formula; space group; system; method; remark; result; observed
monoclinic Al2B3InN6; Cm; neutral Al vacancy (4-fold site), supercell of 36 atoms; DFT-r2SCAN; doubtful: the moment doesn't fit the electron count, so bands are partly filled on this k-mesh; "calculated maximum bandgap in the neighbourhood of the Fermi energy 1.390 eV; calculated energy gap between occupied and unoccupied states 0.000 eV"; -
ScNbCo4; F-43m; Pt substituting for Co, 1 in 16; DFT-HSE06; -; energy of substitution -1.70 eV; -
monoclinic BeCs2O2(010) slab; C2/m; thickness t = 11.7 Å; DFT (LDA); -; EA 1.34 eV; -
monoclinic Au3Bi2Sn2(110) slab; C2/m; thickness t = 8.1 Å; DFT-r2SCAN; -; WF 4.11 eV; -
tetragonal BMn; I41/amd; vanadium on the Mn site, 1 out of 16; DFT-HSE06; doubtful: it includes the strain energy of another functional's geometry; energy of substitution -1.58 eV; -
rhombohedral MnSe; R-3m; neutral Mn vacancy (7-fold site), supercell of 24 atoms; PBEsol+DMFT; not the ground state; "largest paramagnetic-state d-shell local moment at long times 4.169 μ_B; maximum instantaneous local moment of a d shell 4.247 μ_B"; -
tetragonal Nb4Pt5Sn5; I-4; neutral Sn vacancy (4-fold site), supercell of 28 atoms; DFT-r2SCAN; -; "average outward breathing displacement of the defect's nearest neighbours -0.039 Å; greatest distance moved by any host atom 0.087 Å"; -
LiNbO3-type O3TiZn; R3c; Pb on the Ti site, 1 out of 8; DD-r²SCANH; -; "calculated maximum bandgap in the neighbourhood of the Fermi energy 4.295 eV; calculated energy gap between occupied and unoccupied states 4.295 eV"; undoped O3TiZn (R-3): band gap 3.1 eV
CaAl2Se4; I422; -; HISS; doubtful; conduction-band effective mass 0.22 m₀; -
cubic HHfN; F-43m; -; sX-LDA; -; calculated lowest direct bandgap 2.771 eV; -
tetragonal Al2AuCu3(001) slab; I41/amd; thickness t = 17.2 Å; DFT-r2SCAN; -; E_surf 1.80 J/m^2; -
B2 AlNi; Pm-3m; -; WC; -; DOS within ~0.4 eV of E_F 0.446 states/eV per atom; -
trigonal BaCoO8V2(10-10) slab; P-3; thickness t = 8.9 Å; DFT-HSE06; -; maximum spin magnetic moment on a single atom 2.552 μ_B; -
monoclinic Pt6Zn5Zr; C2/m; -; HISS; -; DOS within ~0.4 eV of E_F 0.184 states/eV per atom; -
trigonal Ni2P2Sc; P-3m1; neutral Ni-on-P antisite defect, supercell of 30 atoms; DFT-r2SCAN; -; DOS within ~0.4 eV of E_F 0.675 states/eV per atom; -
BaCuBi; P-6m2; (11-20) surface, 9.3 Å film; DFT-HSE06; doubtful: it includes the strain energy of another functional's geometry; E_surf 0.60 J/m^2; -
tetragonal IrNi2PdSi2; P4mm; Ge on the Si site (next to 1 Ir, 4 Ni and 4 Pd), 1 out of 8; DFT-r2SCAN; -; DOS within ~0.4 eV of E_F 0.388 states/eV per atom; -
triclinic ordered GaAlSTe1.5Se0.5; P1; -; DFT-HSE06; doubtful: it includes the strain energy of another functional's geometry; alloy formation enthalpy from the Cc parent compounds GaAlSSe2 and GaAlSTe2 10.08 meV/atom; -
MnP-type GeNi; -; -; DFT-r2SCAN; -; "unit-cell edge length a 5.320 Å; cell length b 3.446 Å; c lattice constant 5.798 Å; theoretical density 8.207 g cm⁻³; average nearest-neighbor distance 2.324 Å; average distance from Ni to its 10 nearest neighbors 2.560 Å"; a = 5.4, b = 3.45, c = 5.85 Å (powder, X-ray diffraction, on the paper's own axes)
hexagonal As2Cr3Fe3Ge(10-10) slab; P-62m; thickness t = 10.2 Å; DFT-PBEsol; -; "average nearest-neighbor distance 2.346 Å; vertical distance between the film's topmost and bottommost nuclei 8.981 Å; shortest interatomic distance 2.276 Å"; -
orthorhombic Cl4H2O2Rb2Se; Cmc21; F on the O site (3-fold site), 1 out of 8; DFT-r2SCAN; -; energy of substitution -0.09 eV; -
trigonal CaH2O2; P-3m1; neutral native Ca interstitial, 45-atom host supercell, chemical potentials taken from the elemental phases; HSE06+D3(BJ); doubtful: it includes the strain energy of another functional's geometry; ΔE_f 2.43 eV; -
orthorhombic MgSe; Pmmn; Ag on the Mg site (site 2 of 2), 1 out of 24; DFT-PBEsol; -; "total magnetization of the cell 1 μ_B; maximum spin magnetic moment on a single atom 0.191 μ_B"; -
trigonal Al3Ga2La3O14Sn; P321; -; MACE-MPA-0 (machine-learned potential); -; "G_H 40.26 GPa; Young's modulus E in the Hill approximation 109.2 GPa; C11 165.8 GPa; C12 102.8 GPa; C13 92.47 GPa; C33 242.1 GPa"; -
tetragonal Ag2LaSi2; I4/mmm; -; DFT-PBEsol; -; cell volume per atom 19.1 Å³ per atom; volume 19.63 Å³/atom (diffraction)
La2Pd4InGe3; P-4m2; neutral O interstitial, 30-atom cell; TM; -; DOS within ~0.4 eV of E_F 0.517 states/eV per atom; -
rhombohedral Sb4Te3; R-3m; Al on the Sb site (6-fold site), 1 out of 16; DFT-PBEsol; -; energy of substitution -0.40 eV; -
tetragonal AgAu2Mn(100) slab; I-4m2; thickness t = 8.0 Å; DFT (LDA); -; WF 4.87 eV; -
tetragonal Ag2HgI4(101) slab; I-42m; thickness t = 22.6 Å; r²SCAN+SOC; doubtful: it includes the strain energy of another functional's geometry; E_surf 0.10 J/m^2; -
rutile O2Sn; P42/mnm; -; DFT-PBEsol; doubtful; "⟨ε_∞⟩ 4.630; zero-frequency electronic refractive index (directional average) 2.152"; electronic permittivity 4 (rutile), refractive index 2 (mean index)
monoclinic AlPt5; C2/m; -; DFT-HSE06; doubtful: it includes the strain energy of another functional's geometry; heat of formation -0.53 eV atom⁻¹; -
orthorhombic Rh8Sb2Zr; Immm; neutral H interstitial defect, supercell of 33 atoms; DFT-r2SCAN; -; greatest distance moved by any host atom 0.091 Å; -